We ran PBEsol on SrPbSiGeO₆ in Pmmm ((001)-plane biaxial strain: +1.5%) and found that its volume is 10.8 Å³ per atom.

We ran r2SCAN on In₃GaAs₄ in R3m and found that its volume is 27.1 Å³ per atom.

When Cd₃SeTe₂ in Imm2 is calculated with PBE, the volume is 34.0 Å³ per atom.

We ran PBEsol on TaW2N3 in Amm2 (-1.5% biaxial strain in the (100) plane) and found that its volume is 10.1 Å³ per atom.

We ran PBE on TaO2F in P4/mmm (-2.4% uniaxial strain along [001]) and found that its volume is 15.2 Å³ per atom.

We ran PBEsol on MgHgZnO₃ in Cm (at a pressure of 8 GPa) and found that its volume is 12.7 Å³ per atom.

We ran r2SCAN on Pt₃Pd₅Si₈ in Pm and found that its volume is 14.9 Å³ per atom.

We ran PBE on CdZn₂Te₃ in P6₃mc and found that its volume is 32.0 Å³ per atom.

When W₃MoS₈ in P-6m2 is calculated with GFN1-xTB (tight binding), the volume is 17.1 Å³ per atom.

We ran LDA on LuIn₂Bi₂As in P-6m2 (at a pressure of 1 GPa) and found that its volume is 33.7 Å³ per atom.

When rock salt InAs in Fm-3m is calculated with PBEsol, the volume is 22.6 Å³ per atom. Measurements on InAs (F-43m) find a volume of 27.79 Å³/atom (diffraction).

When TiSiO4 in C2 (+0.5% biaxial strain in the (001) plane) is calculated with PBE, the volume is 21.2 Å³ per atom.

When Ag2Cu3Cl4Br in R3m is calculated with PBEsol, the volume is 21.7 Å³ per atom.

We ran LDA on LaYO₃ in P3m1 (at a pressure of 5 GPa) and found that its volume is 13.9 Å³ per atom.

When AlAgO3 in Pm-3m is calculated with MACE-MPA-0 (machine-learned potential), the volume is 12.9 Å³ per atom.

We ran MS2 on AuAg in R-3m and found that its volume is 16.9 Å³ per atom.

We ran PET-OMat-S (machine-learned potential) on SrCaTi₂O₆ in I-42m and found that its volume is 11.9 Å³ per atom.

We ran EAM (force field) on CoPtCuNi in P4mm and found that its volume is 12.0 Å³ per atom.

When Ca₂TiFeO₆ in P4/mmm is calculated with PBEsol, the volume is 10.7 Å³ per atom.

When BaSrZrTiO6 in Pmmm is calculated with MACE-MPA-0 (machine-learned potential), the volume is 13.9 Å³ per atom.

When Ta₂Si in I4/mcm ((100)-plane biaxial strain: +3%) is calculated with PBEsol, the volume is 16.4 Å³ per atom.

When Mn₂Fe₃PdNi₄ in P4mm (uniaxial [110] strain of +0.5%) is calculated with PBE, the volume is 12.3 Å³ per atom.

When Zn₅SSe₂Te₂ in R3m (uniaxial [11-20] strain of -1.2%) is calculated with PET-MAD-S 1.6 (machine-learned potential), the volume is 24.2 Å³ per atom.

When InGa₄P₃As₂ in R3m ((10-10)-plane biaxial strain: +2%) is calculated with PBEsol, the volume is 22.8 Å³ per atom.

When PtNi3Ge2Si2 in Pm (-1% uniaxial strain along [010]) is calculated with SevenNet-0 (machine-learned potential), the volume is 13.7 Å³ per atom.

When TiO₂ in Fd-3m is calculated with PBE+U, the volume is 25.5 Å³ per atom. Experimentally, TiO2 (P42/mnm) has a volume of 10.41 Å³/atom (diffraction).

When Ge2Si3 in Cm is calculated with Tersoff (force field), the volume is 21.0 Å³ per atom.

When K₂NaSbCl₆ in Fm-3m is calculated with RPBE, the volume is 33.6 Å³ per atom.

When delta-WN in P-6m2 (uniaxial [1-100] strain of +1.2%) is calculated with PBEsol, the volume is 10.2 Å³ per atom. In experiments on unstrained WN (P-6m2), the volume is 10.23 Å³/atom (diffraction).

We ran r²SCAN+D3(BJ) on TaWSe₄ in P-3m1 ((0001)-plane biaxial strain: +1%) and found that its volume is 21.7 Å³ per atom.

When Zr₉Co₂As₄ in P4/mbm is calculated with PBE, the volume is 18.9 Å³ per atom.

We ran r²SCAN+D4 on antifluorite Na₂Se and found that its volume is 25.8 Å³ per atom. When it is measured, the volume is 26.31 Å³/atom (diffraction).